Ca3BN3 (space group No. 123), +0.75% [100] uniaxial strain / HSE06@PBE / calculated smallest direct gap: 1.590 eV
Sc3AlN4 (space group No. 123), -1.2% [110] uniaxial strain / HSEsol / calculated smallest direct gap: 1.000 eV
KLiO (space group I4/mmm) / DFT (PBE) / calculated smallest direct gap: 1.600 eV
cubic zirconium oxide / HSE06 hybrid DFT / calculated smallest direct gap: 5.472 eV [measured: ZrO2 (monoclinic, P21/c): smallest direct gap = 5.3 eV (electron energy loss spectroscopy)]
TiGeSi2O8 (space group P3m1), at 15 GPa / HSEsol / calculated smallest direct gap: 6.330 eV
PbFCl-type yttrium oxide chloride, +3% (001) biaxial strain, out-of-plane dimension fixed / HSE06@PBE / calculated smallest direct gap: 6.817 eV
orthorhombic NaTaO3 (space group Pnma), at 4 GPa / HSE06@PBE / calculated smallest direct gap: 4.676 eV [measured: NaTaO3 (orthorhombic, Pnma) at ambient pressure: band gap = 4.1 eV (direct)]
FeSi-type ruthenium monosilicide, external pressure of 4.5 GPa / GW (G0W0 from PBE) (remark: doubtful: the step to a band edge, which was taken from another method's bands, may not hold here) / calculated smallest direct gap: 0.437 eV [measured: RuSi (P213) at ambient pressure: band gap = 0.26 eV (electrical transport)]
W2Se3S, 2D sheet, ε = +3% along the shortest lattice translation, zero transverse strain / HSE06@PBE / calculated smallest direct gap: 1.878 eV
Hf2TiS3Se3 (space group No. 156), +1.2% equibiaxial strain in (0001) / r²SCAN0 / calculated smallest direct gap: 1.819 eV
WMo3S6Se2 (space group No. 8), external pressure of 4 GPa / PBE0@PBE / calculated smallest direct gap: 2.572 eV
BiSbSe3 (space group No. 12) / r²SCAN+rVV10 / calculated smallest direct gap: 0.358 eV
PbHfS3 (space group No. 221) / DFT (PBE) / calculated smallest direct gap: 0.991 eV
CsCa4AsO3 (space group No. 187) / revTPSS / calculated smallest direct gap: 2.059 eV
titanium orthosilicate (TiSiO4) (space group No. 166), external pressure of 8 GPa / DFT (PBEsol) / calculated smallest direct gap: 3.344 eV
Sn2Ge2SeTe3 (space group No. 6), -0.75% [100] uniaxial strain / HSE06@PBE / calculated smallest direct gap: 0.712 eV
PbSrZr2O6 (space group No. 123) / DFT (PBE) / calculated smallest direct gap: 3.075 eV
Al3B5N8 (space group No. 44), external pressure of 3 GPa / PBE+D3(BJ) / calculated smallest direct gap: 1.836 eV
Zr2SiGeO8 (space group No. 82) / HSE06@PBE / calculated smallest direct gap: 6.359 eV
Ca2In2O5 (space group No. 46) / optB88-vdW / calculated smallest direct gap: 1.168 eV
Ge2SSe3 (space group No. 5) / GW (G0W0 from PBE) / calculated smallest direct gap: 2.770 eV
rock-salt caesium chloride (space group No. 225) / DFT-LDA / calculated smallest direct gap: 4.833 eV [measured: CsCl (Pm-3m): band gap = 8.3 eV]
Y3NbO7 (space group No. 65) / MS2 / calculated smallest direct gap: 2.980 eV
hexagonal lutetium(III) oxide, at the lattice parameters of Y2O3 / DFT (PBE) / calculated smallest direct gap: 3.645 eV [measured: unstrained Lu2O3 (cubic, Ia-3): band gap = 5.8 eV]
In2O3 (space group C2/m), +2% biaxial strain in the (100) plane / r²SCAN+D4 / calculated smallest direct gap: 1.521 eV [measured: unstrained In2O3 (cubic, Ia-3): band gap = 2.8 eV (direct)]
Pb3Sn2O7 (space group I4/mmm), at 10 GPa / DFT (PBEsol) / calculated smallest direct gap: 2.340 eV
PbSi3C4 (space group No. 156), +1.5% [11-20] uniaxial strain / r²SCAN0 / calculated smallest direct gap: 2.752 eV
zinc(II) sulfide (ZnS) (space group No. 156) / HSE06@PBE / calculated smallest direct gap: 3.178 eV [measured: ZnS (zincblende, F-43m): band gap = 3.66 eV (300 K)]
Al3As2Sb (space group P3m1) / HSE06 hybrid DFT / calculated smallest direct gap: 1.266 eV
In2AlN3 (space group No. 36), +2.25% (100) biaxial strain, out-of-plane dimension fixed / HSE06@PBE / calculated smallest direct gap: 1.431 eV
tripotassium antimonide (K3Sb) (space group No. 194), external pressure of 2 GPa / vdW-DF2 / calculated smallest direct gap: 0.474 eV [measured: K3Sb (hexagonal, Na3As type, P63/mmc): band gap = 1.1 eV (n-type)]
Al2PAs (space group No. 160), -1% equibiaxial strain in (0001) / PBE0@PBE / calculated smallest direct gap: 3.612 eV